First-principles data

With DFT-PBEsol, we obtain for UNi2Al3 (P6/mmm) (remark: not the ground state) a net spin moment of 0.3 μB per atom. As measured, MnRhCoGe (LiMgPdSn-type (Y-type) cubic Heusler, F-43m) has a saturation moment per atom of 1.225 μB (5 K, vibrating sample magnetometry up to 50 kOe). With v2-sregTM, we obtain for MnRhCoGe (F-43m) (-2% uniaxial deformation along [111]) a net spin moment of 1.3 μB per atom. With DFT-r2SCAN, we obtain for ScVO3 (Pnma) (+1% uniaxial strain along [010]) a net spin moment of 0.4 μB per atom. With PBEsol+SOC, we obtain for CoCu2 (P-3m1) (-3% biaxial strain in the (0001) plane) a net spin moment of 0.5 μB per atom. Calculations on cubic iron trifluoride (Pm-3m) (up-up-down-down spin configuration) with DFT-PBEsol yield a net spin moment of 0.0 μB per atom. With PBEsol+SOC, we obtain for Co3AuAl4 (P3m1) a net spin moment of 0.4 μB per atom. With DFT-PBEsol, we obtain for Sr2IrInO6 (C2/m) a net spin moment of 0.2 μB per atom. With DFT-PBEsol, we obtain for ZrV2CrC4 (R3m) (on the lattice of ZrNb2CrC4) a net spin moment of 0.2 μB per atom. Calculations on Co21Ga2B6 (Fm-3m) with DFT-PBEsol yield a net spin moment of 0.7 μB per atom. Calculations on NdPd2Sn2 (I4/mmm) (-3% axial strain along [100] at fixed cross-section) with DFT-r2SCAN (remark: doubtful: the cells may be in different spin or electronic states, so their differences needn't come from the stated change) yield a net spin moment of 0.7 μB per atom. With DFT-r2SCAN, we obtain for CoAg4Al3 (R3m) (moments aligned ferromagnetically) a net spin moment of 0.1 μB per atom. Calculations on Fe10CoPd (C2/m) (-1% uniaxial deformation along [010]) with DFT-HSE06 yield a net spin moment of 2.6 μB per atom. With DFT-PBEsol, we obtain for NaSr2Fe2N3 (Cc) (in the unit cell of NaBa2Fe2N3) a net spin moment of 0.0 μB per atom. Experimentally, CoPt (P4/mmm) has a net moment of 1.2 μB/atom. Calculations on L10 CoPt (P4/mmm) with DFT (LDA) yield a net spin moment of 1.0 μB per atom. In experiments on Mn3Ga (cubic D0_3, Fm-3m), the saturation moment per atom is 0.133 μB (film, 300 K, on V-buffered MgO, possible atomic disorder). With DFT-PBEsol, we obtain for D03 Mn3Ga (Fm-3m) (remark: not the ground state) a net spin moment of 0.7 μB per atom. Calculations on CrSeSO8 (Cm) with rev-vdW-DF2 yield a net spin moment of 0.2 μB per atom. Calculations on Ba2MnB2O6 (C2/m) (spins alternating (001) planes) with vdW-DF-cx yield a net spin moment of 0.0 μB per atom. Calculations on AmO2 (Fm-3m) with DFT-HSE06 yield a net spin moment of 1.7 μB per atom. Calculations on ErPtO2 (R-3m) (in the unit cell of ErNiO2) with TM yield a net spin moment of 0.7 μB per atom. Calculations on YZr2Co4Zn (R-3m) with DFT-r2SCAN yield a net spin moment of 0.3 μB per atom. In the lab, unstrained MnCo2Si (Fm-3m) shows a saturation moment per atom of 1.235 μB (polycrystal, 4.2 K, magnetisation at 70 kOe). With DFT-r2SCAN, we obtain for Heusler MnCo2Si (Fm-3m) ((001) biaxial strain, ε∥ = +2.4%, ε⊥ = 0) a net spin moment of 1.3 μB per atom. Calculations on TiCo4Ge3 (I4/mmm) with rMS-RPBEl yield a net spin moment of 0.5 μB per atom. With TASK, we obtain for BiVF6 (R-3) (on the lattice of BiCrF6) a net spin moment of 0.2 μB per atom. With DFT-r2SCAN, we obtain for AgTlMnTe2 (F222) (at 0.5 GPa) a net spin moment of 0.0 μB per atom.